DFT-PBEsol gives Ti-site Sc in TiCoPtAl (R3m, No. 160) (1 out of 8) (remark: doubtful: the moment doesn't fit the electron count, so bands are partly filled on this k-mesh) a theoretical HOMO-LUMO gap of 0.000 eV.
DFT (r2SCAN) gives montroydite (HgO) (Pnma) a theoretical max. energy gap near EF of 1.490 eV and a theoretical HOMO-LUMO gap of 1.490 eV. When it is measured, the band gap is 2.2 eV (at an unstated temperature).
DFT (r2SCAN) gives Rh substituting for Zn (site 2 of 3) in 6H-ZnS (P63mc) (1 in 18) a total spin moment per cell of 3 Bohr magnetons and a largest single-site spin moment (m_max) of 1.802 Bohr magnetons.
DFT (r2SCAN) predicts that a (110) slab of orthorhombic PdSn (8.3 Å thin film) has a γ_surf of 1.2 J/m^2.